First-principles data

Measurements on SnS2 (P63mc) find a band gap of 2.22 eV (4-layer polytype, optical absorption). Within DFT-HSE06, 4H-SnS2 is found to have a theoretical band gap of 2.15 eV.

Experimentally, Si3N4 (Fd-3m) has a band gap of 5.05 eV. Within DFT-r2SCAN, β-Si3N4 (P63/m) is found to have a theoretical least direct gap of 5.20 eV.

In the lab, La2CuO4 (Cmce) shows an ordered moment of 0.5 μB (for Cu, neutron diffraction). La2CuO4 (Cmce) was studied in r2SCAN+rVV10, where its largest atomic moment equals 0.50 μB, its magnetisation equals 0.00 T and its lead of parallel spins over the best other order equals -98 meV per magnetic atom.

Experimentally, Ba(ClO4)2 (hexagonal) has a density of 3.681 g/cm³ (298 K). Within DFT-r2SCAN, Ba(ClO4)2 (C2/m) is found to have a density of 3.61 g/cm³ and a cohesive energy of 3.23 eV/atom.

Within r2SCAN+rVV10, Cs2TeI4Br2 (I4/mmm, tetragonal) is found to have a volume of 41.6 Å³/atom.

Within DFT-r2SCAN, CuK4O2I2 (Ibam, orthorhombic) is found to have a largest atomic moment of 0.59 μB, a magnetisation of 0.00 T and a lead of parallel spins over the best other order of -8 meV per magnetic atom.

HgCdO2 (Cm) was studied in DFT-r2SCAN, where its density equals 9.31 g/cm³, its energy above competing phases equals 23 meV/atom and its cohesive energy equals 2.63 eV/atom.

Within DFT-PBE, Ti7O12 (P-6) is found to have a density of 5.27 g/cm³, an energy above competing phases of 163 meV/atom, a cohesive energy of 6.72 eV/atom and a states at Fermi level of 0.24 per eV per atom.

Within r2SCAN+D3, H7P3O5Cl2 (P1) is found to have a density of 1.77 g/cm³.

Within DFT-r2SCAN, Co4Fe3S8 (P222) is found to have a volume of 19.0 Å³/atom.

ordered AuI0.5Cl1.5 (Cc, monoclinic) was studied in DFT-r2SCAN, where its density equals 5.29 g/cm³ and its cohesive energy equals 2.32 eV/atom.

Rh12LaSr4 (I-4m2, tetragonal) was studied in DFT-r2SCAN, where its energy of formation equals -0.20 eV/atom.

Within DFT-HSE06, Lu2NaHF6 (P3, trigonal) is found to have a theoretical band gap of 5.93 eV.

In experiments on Li2SeO4·H2O (P21), the volume is 11.30 Å³/atom (293 K, diffraction). Within DFT-PBE, Li2SeO4·H2O (P21) is found to have a volume of 11.9 Å³/atom.

Co11Li20O32 (C2, monoclinic) was studied in r2SCAN+U (remark: the magnetic order is undecided), where its largest atomic moment equals 0.97 μB, its magnetisation equals 0.11 T and its lead of parallel spins over the best other order equals -3 meV per magnetic atom.

Within DFT-HSE06, Hf2BiLiS6 (C2/m, monoclinic) is found to have a theoretical band gap of 2.66 eV.

Within DFT-r2SCAN, Fe4Ac2Sr2O11 (P4/mmm, tetragonal) is found to have a largest atomic moment of 3.72 μB, a magnetisation of 0.00 T and a lead of parallel spins over the best other order of -355 meV per magnetic atom.

In the lab, CrSrF4 (I4/mcm) shows a volume of 14.64 Å³/atom (diffraction). CrSrF4 (I4/mcm, tetragonal) was studied in r2SCAN+U, where its volume equals 14.7 Å³/atom.

Within HSE06 under pressure (with r2SCAN's cells and pressures), CdMgRb2Br6 (P4/m, tetragonal) is found to have a least direct HSE06 gap's slope with the logarithm of the volume of -4.41 eV.

Within r2SCAN+U+rVV10, MoMnBr6 (R-3, rhombohedral) is found to have a net moment of 0.88 μB/atom.

Within DFT-r2SCAN, PuMgNi4 (F-43m) (element: H) is found to have a mean binding energy of H in the voids of 0.20 eV per atom, a swelling on filling with H of 26.4 %, a H atoms taken up per formula unit of 6, an energy above rivals once filled with H of 65 meV per atom and a volume that each H atom adds of 3.7 Å³.

AlY3 (Pm-3m, cubic) was studied in DFT-r2SCAN, where its largest atomic moment equals 0.33 μB, its magnetisation equals 0.15 T, its size of the spin polarisation at Fermi level equals 35 % and its lead of parallel spins over the best other order equals 12.6 meV per magnetic atom.

Within DFT-r2SCAN, Al2Pt2Lu (P4/nmm, tetragonal) is found to have a volume of 17.7 Å³/atom.

Co3Li3Te2O12 (P-1, triclinic) was studied in r2SCAN+rVV10 (remark: the magnetic order is undecided), where its net moment equals 0.20 μB/atom.